Calculations on AuAg (R-3m) with GGA-PBE yield a lattice constant a of 2.953 Å, a lattice constant c of 14.28 Å, a density of 14.08 g/cm³, a mean distance to the nearest neighbour of 2.928 Å and a shortest distance from Au to another atom of 2.928 Å.
Experimentally, Fe0.5Ni0.5 (alloy, Fm-3m) has a saturation moment per atom of 1.69 μB (experimental value quoted from Swartzendruber et al.). Calculations on NiFe (R-3m) with WC yield a net magnetic moment of 1.63 μB/atom.
Calculations on Ni₃AgCu₂Sn₂ (Pmm2) with PET-OMat-S (machine-learned potential) (remark: without LO-TO splitting) yield a highest zone-center phonon frequency of 227 cm-1.
Calculations on a sheet of Sb2Se2Te with GGA-PBEsol (remark: doubtful) yield an electron affinity of 4.30 eV.
With GGA-PBEsol, we obtain for In₂BNAs₂ (P3m1) a formation energy of 0.00 eV/atom.
Calculations on NiCuAl₂ (P3m1) with EAM (force field) (remark: doubtful: it relaxed to a cell whose proportions differ from the given one's by over 8%) yield an elastic constant C44 of 30.49 GPa, a Poisson's ratio (Hill average) of 0.337, a longitudinal speed of sound in a polycrystal of 4.759 km/s, a transverse speed of sound in a polycrystal of 2.361 km/s and an elastic Debye temperature of 326.7 K.
With PET-OMat-S+D3(BJ) (machine-learned potential), we obtain for an atomically thin sheet of GaS (remark: without LO-TO splitting) a highest zone-center phonon frequency of 355 cm-1.
With r2SCAN meta-GGA, we obtain for CrTaO₄ (Cmmm) (biaxially strained by -1% in the (001) plane) a net magnetic moment of 0.50 μB/atom.
With PBE0@PBE, we obtain for a sheet of AlN (+1.6% uniaxial strain along a shortest lattice vector, other dimensions held) a computed smallest direct gap of 5.499 eV.
Calculations on SrC₂N₂S₂ (C2/c) (-0.8% [010] uniaxial strain) with PET-OMat-S (machine-learned potential) yield an energy relative to the unstrained cell of 0.138 meV/atom and a uniaxial stress, positive in tension of -0.266 GPa.
With GGA-PBE, we obtain for LuAg₂In (Fm-3m) a formation energy of -0.31 eV/atom.
With mBJ, we obtain for Zn₄S₃Se (Pm) (+1.5% [001] uniaxial strain) a mean electron effective mass of 0.25 m_e.
Calculations on MgCdZn₂O₄ (R3m) (biaxially strained by +1.5% in the (0001) plane) with GGA-PBE yield a volume of 13.7 Å³/atom.
Measurements on unstrained ZnSe (F-43m) find a shear modulus of 29.1 GPa and a Young's modulus of 71 GPa (polycrystal). Calculations on ZnSe (P6₃mc) (with the lattice vectors of MnSe) with PET-OMat-S (machine-learned potential) yield a shear modulus (Hill average) of 24.82 GPa, a Young's modulus (Hill average) of 59.82 GPa, an elastic constant C11 of 68.17 GPa, an elastic constant C12 of 19.51 GPa, an elastic constant C13 of 12.78 GPa and an elastic constant C33 of 77.82 GPa.
As measured, GeSe (Pnma) has a bulk modulus of 37.9 GPa. With MACE-MPA-0 (machine-learned potential), we obtain for rhombohedral GeSe (R3m) a bulk modulus of 30 GPa.
With rigid-ion Morse (force field), we obtain for MgZnSn₂O₆ (R3) (biaxially strained by -2% in the (0001) plane) an energy relative to the unstrained cell of 10.11 meV/atom and a mean in-plane stress, positive in tension of -7.311 GPa.
With HSE06@PBE, we obtain for Ba₂HgB₂O₆ (R-3m) a computed band gap of 3.33 eV.
Calculations on MgBe₂As₂ (P-3m1) with GGA-PBEsol (remark: doubtful: two programs disagree under PBEsol) yield a birefringence (extraordinary less ordinary index) of 0.041.
Calculations on SrMnPbO4 (P212121) with PBE+U yield a lattice constant a of 6.072 Å, a lattice constant b of 7.302 Å and a lattice constant c of 10.28 Å.
Calculations on Pb₂OS (P-4m2) with rVV10 yield a volume of 23.6 Å³/atom.
Calculations on Rb₂KAlF₆ (Fm-3m) with revPBE+D3(BJ) yield a volume of 17.2 Å³/atom.
Calculations on Ti₇Ag₃Al₄ (P4mm) with MACE-MPA-0 (machine-learned potential) yield a bulk modulus of 127 GPa.
Calculations on Cu₄NH (P-43m) (with the lattice vectors of Cu₄NF) with GGA-PBEsol (remark: without LO-TO splitting) yield a highest zone-center phonon frequency of 838 cm-1.
Calculations on SnGeSiN₄ (Cm) (biaxially strained by +0.5% in the (001) plane) with PBE0@PBE yield a computed band gap of 2.99 eV.
With AM05, we obtain for Sr2InVO6 (Fm-3m) a computed band gap of 1.66 eV.
Calculations on Mg3ZnS4 (Pm-3m) with PET-OMAD-S+D3(BJ) (machine-learned potential) yield a lowest optical phonon at the zone centre (negative if imaginary) of 78.24 cm⁻¹.
When CsCl (Pm-3m) is measured, the band gap is 8.3 eV (CsCl type, mostly low-temperature values). With GW (G₀W₀@PBE), we obtain for α-CsCl (Pm-3m) a computed smallest direct gap of 7.662 eV.
Calculations on Mg₂ZnO₃ (P4/mmm) with rev-vdW-DF2 (remark: doubtful: the gap is so narrow that the bands may be crossed or inverted) yield a computed band gap of 0.02 eV.
Calculations on Ir₃Rh (C2/m) (+1.12% shear deformation between [100] and [010]) with GGA-PBEsol yield a mean distance to the nearest neighbour of 2.682 Å, a shortest distance from Rh to its first shell of neighbours of 2.691 Å and a longest distance from Rh to its first shell of neighbours of 2.725 Å.
With GGA-PBEsol, we obtain for Li₂AgSbBr₆ (Fm-3m) a volume of 32.7 Å³/atom.
Calculations on Ru₂PS₂Br (P2₁) with GGA-PBE (remark: doubtful: the average over energy may be far from the value at the Fermi level itself, and can even change the other way) yield a density of states within about 0.4 eV of the Fermi level of 0.206 states/eV per atom.
With GGA-PBE, we obtain for Al₃B₂P₂As₃ (R3m) (-3% (11-20) biaxial strain, out-of-plane dimension fixed) a mean electron effective mass of 0.39 m_e.